DFT results

rucklidgeite (PbBi2Te4) | r2SCAN+rVV10 (remark: doubtful) | cell length c: 42.70 angstrom; vs experiment: a = 4.436, c = 41.636 Å (X-ray diffraction)
thallium scandium fluoride (TlScF6) (space group No. 148) | DFT-HSE06 | cell length c: 14.44 angstrom | density: 4.332 g/cm3 | nearest-neighbor distance averaged over all atoms: 2.033 angstrom | shortest bond length from Sc to its first coordination sphere: 2.016 angstrom | longest center-to-vertex distance in the Sc coordination polyhedron: 2.016 angstrom
SrAg2Ga (space group R-3m), -0.8% uniaxial strain along [1-100] | DFT-r2SCAN | cell length c: 16.09 angstrom | density: 6.367 g/cm3 | nearest-neighbor distance averaged over all atoms: 2.813 angstrom | shortest bond length from Ga to its first coordination sphere: 2.680 angstrom | longest center-to-vertex distance in the Ga coordination polyhedron: 2.703 angstrom | average strain perpendicular to the loading direction: 0.248 %
BaSb2Al2O7 (space group No. 155), uniaxial strain ε = -2.4% along [11-20] | DFT-r2SCAN | cell length c: 24.16 angstrom | density: 4.430 g/cm3 | nearest-neighbor distance averaged over all atoms: 1.867 angstrom | shortest bond length from Al to its first coordination sphere: 1.717 angstrom | longest center-to-vertex distance in the Al coordination polyhedron: 1.768 angstrom | average strain perpendicular to the loading direction: 0.785 %